NaRb2TeF (space group P4/mmm) was studied in LDA, where its computed minimum direct band gap equals 1.075 eV.
Within HISS+SOC, K2CdSnS4 (space group I-4) is found to have a computed minimum direct band gap of 3.373 eV.
2H-SnS2 (space group P-3m1) (+1.6% biaxial strain in the (10-10) plane) was studied in BEEF-vdW, where its computed minimum direct band gap equals 1.836 eV. Experiment gives unstrained SnS2 (CdI2 type (C6), P-3m1) a smallest direct gap of 2.88 eV (direct transition, optical absorption).
Within DD-RSH-CAM, Na2TlAsSe4 (space group I-42m) is found to have a computed minimum direct band gap of 2.729 eV.
Within HSE06, RbBrF2 (space group P63/mmc) ((0001)-plane biaxial strain: +2%) is found to have a computed minimum direct band gap of 4.703 eV, an E(ε) − E(0) of 1.206 meV/atom and an avg. in-plane stress (+ = tension) of 0.341 GPa.
Li2SiS3 (space group Cc) was studied in r²SCAN, where its computed minimum direct band gap equals 3.703 eV.
Hf2Ti2SSe7 (space group P3m1) ((0001)-plane biaxial strain: +2%) was studied in HSE06+D3(BJ), where its computed minimum direct band gap equals 0.550 eV, its E(ε) − E(0) equals 8.365 meV/atom and its avg. in-plane stress (+ = tension) equals 2.994 GPa.
Within HSE06, LaGe2TaO8 (space group I-4m2) is found to have a computed minimum direct band gap of 4.926 eV.
Within DD-r2SCANH+SOC, Cd4MgBeSe5Te (space group Cm) is found to have a computed minimum direct band gap of 2.124 eV.
Cs2HgSiSe4 (space group I-42m) was studied in HISS, where its computed minimum direct band gap equals 3.194 eV, its Hill shear modulus equals 8.74 GPa, its VRH Young's modulus equals 23.08 GPa, its C11 equals 35.19 GPa, its C12 equals 10.91 GPa and its C13 equals 6.32 GPa.
Within TM, TiO2 (space group P21/c) (using the HfO2 cell parameters) (remark: doubtful: a control may not isolate what it is meant to, or may not be quite as described) is found to have a computed minimum direct band gap of 2.810 eV. When unstrained TiO2 (anatase, I41/amd) is measured, the smallest direct gap is 3.5 eV.
Within LDA, Cd3Zn3SeTe5 (space group P3m1) (uniaxial [0001] strain of +2%) (remark: doubtful: the gap is so narrow that the bands may be crossed or inverted) is found to have a computed minimum direct band gap of 0.034 eV.
Ga2AlN3 (space group Imm2) ((001)-plane biaxial strain: +2%) was studied in r2SCAN+D4, where its computed minimum direct band gap equals 2.781 eV. Experiment gives Ga2AlN3 (alloy, P63mc) a band gap of 4.09 eV (film, photoluminescence peak).
Within PBE0, ZrPdGe (space group F-43m) (on the lattice of TiPdGe) is found to have a computed minimum direct band gap of 2.410 eV.
GaSeI (space group C2/m) was studied in r2SCAN+D3(BJ), where its computed minimum direct band gap equals 1.363 eV.
Within GAM, Al4N3P (space group Cm) (+2.25% shear strain between [010] and [100]) is found to have a computed minimum direct band gap of 0.899 eV.